| formula | space group | case | experiment | functional | remark | result |
|---|---|---|---|---|---|---|
| Fe8N | - | (101) film, about 8 Å thick, with Co for the outermost Fe | - | optPBE-vdW | - | net magnetic moment 1.95 μB/atom |
| Ta2NbWSe8 | Pmm2 | - | - | rVV10 | - | density of states within about 0.4 eV of the Fermi level 0.613 states/eV per atom |
| inverse perovskite Ba$_{3}$PbO | Pm$\bar{3}$m | - | volume = 32.54 Å³/atom (diffraction) | mBEEF | - | volume 33.4 Å³/atom |
| Zr$_{4}$Zn$_{3}$Al(110) slab | P4/mmm | 6.5 Å film | - | DFT (r2SCAN) | - | computed band gap 0.00 eV |
| In$_{3}$P$_{2}$As | Pmn2$_{1}$ | - | - | TASK | - | computed smallest direct gap 1.220 eV |
| PdAuIn$_{2}$(110) slab | P4/mmm | 4.7 Å film | - | DFT (r2SCAN) | doubtful: the k-mesh, or the interpolation on it, may be too coarse | work function 4.46 eV |
| AuAg$_{8}$(100) slab | I4/mmm | 4.3 Å film | - | DFT (r2SCAN) | doubtful | density of states within about 0.2 eV of the Fermi level 0.271 states/eV per atom |
| LaAu$_{2}$Zn$_{2}$ | I4/mmm | neutral gold vacancy defect, 25-atom cell, from the pure elements | - | hybrid DFT (HSE06) | doubtful: it includes the strain energy of another functional's geometry | formation energy 1.51 eV |
| ScZrP$_{2}$(110) slab | P4/mmm | 5.2 Å film | - | DFT (r2SCAN) | - | density of states within about 0.2 eV of the Fermi level 0.337 states/eV per atom |
| YLuW$_{2}$N$_{6}$ | C2/c | - | - | DFT (r2SCAN) | - | computed band gap 2.49 eV |
| Ni$_{2}$GeO$_{4}$ | Fd$\bar{3}$m | lead atom occupying a germanium lattice site, 1 in 4 | - | PBEsol+U | - | net spin moment of the cell 16 μB; largest spin moment on one atom 1.790 μB |
| Cr$_{2}$GaC | R$\bar{3}$m | - | - | hybrid DFT (HSE06) | - | density of states within about 0.2 eV of the Fermi level 0.410 states/eV per atom; spin polarisation near the Fermi level 30.31 %; largest spin moment on one atom 2.229 μB |
| Lu$_{2}$ZrO$_{5}$ | - | (001)-cut slab, about 11 Å thick (on the ordered crystal's own axes) | - | vdW-DF2 | - | computed band gap 3.27 eV |
| CaTiF$_{6}$ | R$\bar{3}$ | tantalum atom occupying a titanium lattice site, 1 in 4 | - | DFT-PBEsol | - | largest spin moment on one atom 0.308 μB |
| Y$_{8}$As$_{3}$Te$_{4}$S | R$\bar{3}$m | - | - | hybrid DFT (HSE06) | - | bulk modulus 73 GPa |
| LaFeAl4 | Pmma | - | - | DFT (r2SCAN) | - | formation energy -0.37 eV/atom |